compound, symmetry, system, observed, functional, remark, result
GaTiTaO6, P42nm, at 7.5 GPa, -, GLLB-SC, -, electron effective mass 1.20 m_e
InAlS3, R3c, -, -, PBE0@PBE, -, calculated smallest direct gap 3.461 eV
ordered Zr0.5Ti0.5Ge, R-3m, -, -, GGA-PBE, -, density of states within about 0.2 eV of the Fermi level 0.271 states/eV per atom; energy relative to the P-6m2 structure 8.21 meV/atom
ordered In0.5Ga0.5AlO3, Cm, +1.5% biaxial strain in the (010) plane, -, GGA-PBEsol, doubtful, hole mass (harmonic mean over directions) 3.443 m_e
SbVSe4, P-6m2, spins alternating (0001) planes, -, PBE+D3(BJ), -, density 6.075 g/cm³; mean distance to the nearest neighbour 2.655 Å
ordered Ti0.5Hf0.5Se2, P-3m1, on the lattice of TiPtSe4, -, rev-vdW-DF2, -, mean distance to the nearest neighbour 2.602 Å; mean distance from the Hf site to its 6 nearest neighbours 2.641 Å
PdPt3SiGe3, Pm, -1% biaxial strain in the (001) plane, -, GGA-PBEsol, -, volume 15.7 Å³/atom
cubic NbC, -, +0.8% biaxial strain in the (001) plane, unstrained NbC (Fm-3m): volume 11.16 Å³/atom (diffraction), optB88-vdW, -, volume 11.6 Å³/atom
Heusler MnCo2Sb, -, -, -, revPBE, -, calculated band gap 0.00 eV
ordered Ge0.75Si0.25, P3m1, +1.8% shear strain between [1-100] and [0001], -, Tersoff (force field), -, energy relative to the unstrained cell 1.161 meV/atom; shear stress 0.941 GPa
BaCaMgTeO6, F-43m, -, -, PBE+D3(BJ), -, electron effective mass 0.33 m_e
Ti4PdPt3Si4, P-43m, -, -, PET-MAD-S 1.6 (machine-learned potential), -, bulk modulus 175 GPa
CdO, Fm-3m, -, "Debye temperature 255 K (NaCl structure, diffraction, neutral-atom scattering factors, X-ray Debye-Waller factors)", PET-OMat-S (machine-learned potential), -, longitudinal speed of sound in a polycrystal 4.799 km/s; transverse speed of sound in a polycrystal 2.337 km/s; elastic Debye temperature 326.8 K
ordered Hf0.25Zr0.25Ti0.5N, Pmmm, +1.6% biaxial strain in the (010) plane, -, GGA-PBEsol, without LO-TO splitting, highest zone-center phonon 599 cm-1
ordered In0.5Ga0.5S0.5Se0.5, R3m, -0.8% biaxial strain in the (0001) plane, -, PBE+D3(BJ), -, calculated smallest direct gap 0.930 eV
Co2Pt3PdNi2, Pmm2, -3% biaxial strain in the (100) plane, -, optB88-vdW, -, magnetic moment 0.81 μB/atom